Calculated properties

PBE0 gives In3GaSe3S (R3m) (+3% shear strain between [1-100] and [0001]) a calculated energy gap of 1.9 eV.
In the lab, unstrained Al2Ru (Fddd) shows a band gap of 0.3 eV (polycrystal, 95% dense, Arrhenius fit of resistivity above 500 K). GW (G0W0@HSE06) gives Al$_2$Ru (Fddd) (+1.5% uniaxial deformation along [010], cell otherwise fixed) a calculated energy gap of 1.1 eV.
r2SCAN0 predicts that MgS$_3$TeZn$_3$ (P3m1) has a calculated energy gap of 2.4 eV.
In experiments on Cd2Se3Zn (alloy, P63mc), the band gap is 1.99 eV (295 K, photoluminescence). HISS predicts that Cd$_2$Se$_3$Zn (I2$_1$2$_1$2$_1$) has a calculated energy gap of 1.4 eV.
HSE gives Cs6OPo2 (P-3m1) a calculated energy gap of 2.2 eV.
Measurements on unstrained SrTe (Fm-3m) find a smallest direct gap of 3.6 eV (optical spectroscopy). HSE gives SrTe (P6$_3$/mmc) (uniaxial [11$\bar{2}$0] strain of +1.2%) a calculated energy gap of 2.6 eV.
HSE06+D3(BJ) predicts that S$_5$SeTaTi$_2$ (P3m1) (external pressure of 1.5 GPa) has a calculated energy gap of 0.0 eV.
LDA predicts that Mg$_3$O$_2$S$_2$Zn (C2) has a calculated energy gap of 2.1 eV.
HSE predicts that AlBiO$_3$ (P4mm) (external pressure of 5 GPa) has a calculated energy gap of 2.9 eV.
WC predicts that Hf$_2$SbW (P4/mmm) has a calculated energy gap of 0.0 eV.
HSE gives Al$_2$HfV (P4/mmm) a calculated energy gap of 0.0 eV.
PBEsol+U predicts that LuWO4 (Cmmm) has a calculated energy gap of 0.0 eV.